First-principles data

Ag2HgSiTe3S (space group Cm) was studied in r2SCAN+rVV10, where its formation energy equals -0.17 eV/atom. Within r2SCAN meta-GGA, Ni₅Cu₆ (space group #12) (remark: the magnetic order is undecided) is found to have a net magnetic moment of 0.17 μB/atom. Within r2SCAN meta-GGA, Ca₃Al₂O₆ (space group #139) is found to have a density-of-states mass of the electrons of 0.79 mₑ, a density-of-states mass of the holes of 2.17 mₑ, an electrons' least distance to the next band, among the states near their edge of 1.04 eV, an electron mass in the lightest direction of 0.62 mₑ, an electron mass in the heaviest direction of 1.43 mₑ and a distance from the electrons' edge to the other spin's of 0.00 eV. Within r2SCAN meta-GGA, La2Sn2O7 (space group Fd-3m) is found to have a bulk modulus of 173 GPa. When it is measured, the bulk modulus is 190 GPa (polycrystal, ultrasonic resonance). Sc2Zn2In (space group P4/mbm) was studied in r2SCAN meta-GGA, where its net magnetic moment equals 0.00 μB/atom. Within r2SCAN+rVV10, the C interstitial (Cᵢ) in ordered Cd₀.₂Zn₀.₈Te₀.₈Se₀.₂ (space group #44) (remark: with the framework broken) is found to have a binding energy of one added C atom of -5.06 eV. The Co interstitial (Coᵢ) in monoclinic Y₂MoO₆ was studied in the study of a defect (r2SCAN, against HSE06's band edges), where its defect's formation energy in mid-gap, under the growth that favours it equals 0.35 eV and its interstitial's formation energy in mid-gap, from its element equals 0.35 eV. chalcopyrite AgGaTe₂ was studied in derived from a search for surface states (r2SCAN) (remark: may differ on a face or cut of like energy), where its share of the crystal's semilocal gap that the face keeps equals 100 %.